Calculated properties

[PBEsol] tetragonal Ni2NH (P-4m2, tetragonal), P = 4 GPa (remark: doubtful): electronic density of states near the Fermi level (within about 0.2 eV) = 0.228 states/eV per atom
[MACE-MPA-0+D3(BJ) (machine-learned potential)] half-Heusler FeTaSb: arithmetic mean of the Voigt and Reuss shear moduli = 70.69 GPa, E_Hill = 193.7 GPa, elastic constant C11 = 384.6 GPa, elastic constant C12 = 179.6 GPa, elastic constant C44 = 54.91 GPa, Poisson's ratio (Voigt–Reuss–Hill average) = 0.370
[TPSS] Fe2Pt3Pd3 (P4mm): electronic density of states near the Fermi level (within about 0.2 eV) = 0.937 states/eV per atom, spin polarization P close to the Fermi level = -39.07 %, largest on-site spin moment = 3.250 μ_B
[rVV10] trigonal ordered PtSSe0.5Te0.5 (P3m1, trigonal) (remark: doubtful): electronic density of states near the Fermi level (within about 0.4 eV) = 0.621 states/eV per atom
[PET-OMAD-S (machine-learned potential)] monoclinic disodium carbonate (Na2CO3) (C2/m, monoclinic), -1.5% (001) biaxial strain: V/N = 11.4 Å^3/atom [lab value: unstrained Na2CO3 (C2/m): volume 11.52 Å³/atom (diffraction)]
[PET-OMat-S (machine-learned potential)] hexagonal Co3ZrP2 (P6/mmm, hexagonal): formation energy = -0.72 eV atom⁻¹
[MACE-MPA-0 (machine-learned potential)] orthorhombic NiPtGeSi (Pmn21, orthorhombic), +3% strain applied along the [010] axis: strain energy = 3.888 meV/atom, stress along the uniaxial loading direction (positive for tension) = 2.841 GPa
[LDA] NiZnSn2 (P-3m1): formation energy = -0.14 eV atom⁻¹
[PBE+D3(BJ)] β-indium(II) selenide: compression modulus = 26 GPa [lab value: InSe (phase not stated): bulk modulus 24 GPa]
[GFN1-xTB (tight binding)] ordered ZrSe1.5S0.5, 2D sheet, in-plane strain: -3%, biaxial (remark: doubtful): CBM effective mass = 2.36 m_0
[r2SCAN] orthorhombic Ge2ZrSiO6 (Pmm2, orthorhombic), lattice fixed to that of Ge2ZrTiO6: hole eff. mass (directional harmonic avg.) = 0.703 m_0
[PW91] AlN (F-43m): computed E_gap = 3.34 eV [lab value: band gap 5.4 eV (zincblende, 0 K)]
[rev-vdW-DF2] orthorhombic CrMoO6 (Amm2, orthorhombic): hole eff. mass (directional harmonic avg.) = 1.540 m_0
[PBEsol] cubic potassium hexabromostannate(IV): crystal density = 3.854 g/cm³, nearest-neighbor distance averaged over all atoms = 2.858 Å, lattice constant a = 10.52 Å, ⟨d⟩ from the K site to its 12 NNs = 3.721 Å [lab value: a = 10.5 Å (J1_1 (K2PtCl6 type), diffraction); K2SnBr6 (phase not stated): density 3.78 g/cm³]
[PBE] monoclinic Hg3K2Ge2Se8 (C2, monoclinic): formation energy = -0.51 eV atom⁻¹
[WC] hexagonal Zn3S2Se (P63mc, hexagonal): energy relative to the P3m1 ordering with 33% unlike pairs = 0.046 meV/atom
[r2SCAN] zircon thorium orthogermanate, -2% strain applied along the [100] axis: frequency of the lowest Γ-point optical mode (negative values denote imaginary frequencies) = 93.32 cm^-1, average ε_∞ = 3.733, mean long-wavelength refractive index = 1.932 [lab value: unstrained ThGeO4 (I41/amd): refractive index 1.954 (at 589 nm, along c, polarizing microscope)]
[PBE] orthorhombic NbTa2Si6 (C222, orthorhombic), (001) in-plane biaxial strain of +2%, no out-of-plane cell relaxation (remark: doubtful: the average over energy may be far from the value at the Fermi level itself, and can even change the other way): electronic density of states near the Fermi level (within about 0.2 eV) = 0.362 states/eV per atom
[MACE-MPA-0 (machine-learned potential)] orthorhombic CdMg2 (Cmcm, orthorhombic), +0.8% strain applied along the [010] axis: V/N = 22.0 Å^3/atom
[PBEsol] Ge2CO6 (C2): crystal density = 4.195 g/cm³, nearest-neighbor distance averaged over all atoms = 1.548 Å, lattice constant a = 7.689 Å, b = 4.943 Å, unit-cell parameter c = 5.277 Å, conventional unit-cell parameter β = 90.31 degrees
[PET-MAD-S 1.6 (machine-learned potential)] GeSiCSn (P3m1), +2.4% biaxial strain in the (0001) plane, other dimensions held: strain energy = 14.93 meV/atom, ⟨σ_∥⟩ (tension positive) = 5.123 GPa
[PBEsol] monoclinic Nb6C5, +3% (010) biaxial strain: distance from Nb to its farthest first-shell neighbor = 2.334 Å, (010) out-of-plane strain = -1.703 %
[PBE+D3(BJ)] WMoSe4 (P-6m2): V/N = 19.8 Å^3/atom
[optB88-vdW] SnHfO4 (I41/a), on the lattice of SnGeO4: computed E_g (direct) = 3.529 eV
[PBE+U] NiAsVO5 (C2/c): V/N = 12.2 Å^3/atom
[SevenNet-l3i5 (machine-learned potential)] CsCl-type rubidium iodide (Pm-3m, cubic): formation energy = -1.56 eV atom⁻¹ [lab value: RbI (Fm-3m): formation enthalpy -79 kcal/mol (298 K)]
[HSE06] ZrSe2 (I41/amd): computed E_gap = 0.55 eV [lab value: ZrSe2 (1T, P-3m1): band gap 1.1 eV]
[LDA] orthorhombic ordered HgS0.5Se0.5 (Amm2, orthorhombic) (remark: doubtful: it includes the strain energy of another functional's geometry): formation energy = 0.01 eV atom⁻¹
[PBEsol] Na2Ni3SbO8 (R-3m): crystal density = 5.000 g/cm³, nearest-neighbor distance averaged over all atoms = 1.996 Å, lattice constant a = 6.035 Å, unit-cell parameter c = 14.90 Å, ⟨d⟩ from the Na site to its 4 NNs = 2.145 Å
[PBEsol] MgZn3S4 (P3m1), +0.75% biaxial strain in the (0001) plane: (0001) out-of-plane strain = -0.501 %
[PW91] PbSnSTe (Pmmn): computed E_gap = 0.00 eV
[PET-OMat-S (machine-learned potential)] monoclinic ordered Cd0.25Mg0.75Te (Cm, monoclinic): formation energy = -0.78 eV atom⁻¹